Simulation summary

VPt8, (110) film, about 12 Å thick, with Au for the outermost Pt by DFT (r2SCAN) → average DOS within approximately ±0.2 eV of the Fermi level 0.710 states/eV per atom
monoclinic Mg<sub>4</sub>CuIn in C2/c, point defect Li<sub>Mg</sub> (13-fold site), 1 in 16 by hybrid DFT (HSE06) → energy of substitution -0.14 eV
Pt<sub>5</sub>Ni<sub>4</sub>, film, in (001) orientation,, about 8 Å thick ({210} on the underlying cubic axes), with Ir for the outermost Ni by hybrid DFT (HSE06) (remark: doubtful) → WF 5.24 eV
orthorhombic potassium hydrosulfide in Pmc2<sub>1</sub>, point defect P<sub>S</sub> (site 2 of 2), 1 in 8 by DFT-PBEsol → lattice parameter a 8.382 Å, b 4.608 Å, c-axis lattice parameter 9.547 Å, average distance from the impurity site to its closest neighbour 1.449 Å, relative change in volume per atom 1.925 %
triclinic Pd<sub>13</sub>Sn<sub>2</sub> in P-1, neutral point defect v<sub>Pd</sub> (site 3 of 7), 30-atom cell, Pd-rich by DFT-PBEsol → energy of formation 1.08 eV
tetragonal BaPt<sub>2</sub>Zn<sub>2</sub> in I4/mmm by DFT (r2SCAN) → lattice parameter a 4.367 Å, c-axis lattice parameter 10.96 Å
rhombohedral MgBiO<sub>3</sub> in R-3 by DFT (LDA) → computed E<sub>g</sub>^dir 1.396 eV
trigonal Ba<sub>3</sub>Ru<sub>2</sub>NiO<sub>9</sub> in P-3m1, point defect Fe<sub>Ru</sub>, 1 in 4 by hybrid DFT (HSE06) (remark: not the ground state; doubtful: the cell isn't fully relaxed) → energy of substitution 0.77 eV
C14 Laves phase KNa<sub>2</sub>(10-10) surface, 12.7 Å film by DFT (r2SCAN) (remark: doubtful) → average DOS within approximately ±0.2 eV of the Fermi level 0.519 states/eV per atom
Co4B6O13 in I-43m by HSE12 (remark: not the ground state) → computed maximum gap around the Fermi energy 5.487 eV, computed E<sub>LUMO</sub> − E<sub>HOMO</sub> 5.487 eV, largest local magnetic moment (spin contribution) 2.650 μB
In2Al3P4Sb in R3m, (11-20) surface, 4.1 Å film by DFT-PBEsol → ionisation energy 5.59 eV
monoclinic Co<sub>2</sub>Pd<sub>5</sub>Ni<sub>4</sub> in P2/m by DFT-PBEsol → average DOS within approximately ±0.4 eV of the Fermi level 1.268 states/eV per atom, electron spin polarization in an energy window around E<sub>F</sub> -51.69 %, largest local magnetic moment (spin contribution) 1.891 μB
monoclinic BaPdMnGa in Cm by SevenNet-l3i5 (machine-learned potential) → average volume per atom 25.0 Å³ per atom
cubic Ag<sub>4</sub>InBi in F-43m, point defect Mg<sub>In</sub>, 1 in 4 by DFT (r2SCAN) (remark: doubtful) → energy of substitution -0.29 eV
trigonal Ti<sub>3</sub>VAl<sub>2</sub>N<sub>2</sub> in P3m1 by r2SCAN+D3(BJ) → average volume per atom 12.5 Å³ per atom
monoclinic ordered Mg<sub>0.25</sub>Zn<sub>0.75</sub>O in P2<sub>1</sub>/m by PBE0 → computed maximum gap around the Fermi energy 4.138 eV, computed E<sub>LUMO</sub> − E<sub>HOMO</sub> 4.138 eV [experiment: Mg0.25Zn0.75O (alloy, P63mc): band gap = 3.83 eV (film, optical absorption)]
La5YAg4 in P4/mmm by optB88-vdW → average DOS within approximately ±0.2 eV of the Fermi level 1.343 states/eV per atom
orthorhombic Co<sub>4</sub>ZrNbGe<sub>4</sub> in Cmmm by HISS+SOC → average DOS within approximately ±0.4 eV of the Fermi level 0.318 states/eV per atom, ΔE<sub>mix</sub> vs. I4/mmm Co<sub>2</sub>ZrGe<sub>2</sub> and I4/mmm Co<sub>2</sub>NbGe<sub>2</sub> 2.383 meV per atom
tetragonal Pd<sub>3</sub>Al in P4/mbm, neutral point defect v<sub>Al</sub>, 32-atom cell, Pd-rich by hybrid DFT (HSE06) (remark: doubtful: it includes the strain energy of another functional's geometry) → energy of formation 1.01 eV
monoclinic Al<sub>6</sub>AsSb<sub>5</sub> in Cm, point defect Te<sub>Sb</sub> (site 4 of 5), 1 in 30 by hybrid DFT (HSE06) → computed maximum gap around the Fermi energy 1.475 eV, computed E<sub>LUMO</sub> − E<sub>HOMO</sub> 0.000 eV
tetragonal Fe<sub>5</sub>Ir(101) surface in P4/mmm, 10.7 Å film by DFT (r2SCAN) → net spin moment 2.58 μB per atom
orthorhombic barium monosilicide(010) surface in Pnma, 4.1 Å film by SevenNet-0 (machine-learned potential) → surface energy 0.32 J/m^2
tetragonal Mg<sub>5</sub>NiZn<sub>4</sub> in P4/mmm by DFT-PBEsol → average DOS within approximately ±0.2 eV of the Fermi level 0.337 states/eV per atom
HfS3 in P21/m, Rh substituting for Hf, 1 in 8 by HSE06+D3(BJ) → computed maximum gap around the Fermi energy 1.333 eV, computed E<sub>LUMO</sub> − E<sub>HOMO</sub> 0.028 eV, net spin magnetic moment per cell 1 μB, largest local magnetic moment (spin contribution) 0.140 μB [experiment: undoped HfS3 (monoclinic P2_1/m, P21/m): band gap = 2.45 eV (single crystal, UV-VIS absorption)]
orthorhombic ordered Sn<sub>0.5</sub>Ge<sub>0.25</sub>Si<sub>0.25</sub> in Ama2 by hybrid DFT (HSE06) (remark: doubtful: it includes the strain energy of another functional's geometry) → E<sub>form</sub> 0.15 eV per atom
tetragonal Ir<sub>3</sub>NiSi<sub>2</sub> in P-4m2, neutral point defect Ir<sub>Si</sub>, 24-atom cell, from the pure elements by AM05 (remark: doubtful: it includes the strain energy of another functional's geometry) → energy of formation 3.69 eV
half-Heusler GdPdBi(110) surface, 11.8 Å film by hybrid DFT (HSE06) → net spin moment 2.34 μB per atom
gallium phosphide, point defect Ru<sub>Ga</sub>, 1 in 27 by DD-r2SCANH (remark: doubtful) → net spin magnetic moment per cell 1 μB
cubic MgRhSb in F-43m, point defect Ca<sub>Mg</sub>, 1 in 8 by optB88-vdW → average DOS within approximately ±0.4 eV of the Fermi level 0.638 states/eV per atom
V2WFe in Fm-3m, Nb substituting for V, 1 in 16 by DFT-PBEsol → energy of substitution 0.53 eV
InGa3As4 in Pmm2, neutral As-on-In antisite, 32-atom cell by hybrid DFT (HSE06) → computed maximum gap around the Fermi energy 0.508 eV, computed E<sub>LUMO</sub> − E<sub>HOMO</sub> 0.508 eV [experiment: In0.25Ga0.75As (alloy, F-43m): band gap = 1.18 eV (film, strained on GaAs, optical measurement)]
tetragonal Y<sub>3</sub>Pt<sub>2</sub>Ni in P4/mmm, point defect Cu<sub>Ni</sub>, 25% Cu by DFT (r2SCAN) (remark: doubtful: the k-mesh, or the interpolation on it, may be too coarse) → average DOS within approximately ±0.4 eV of the Fermi level 0.593 states/eV per atom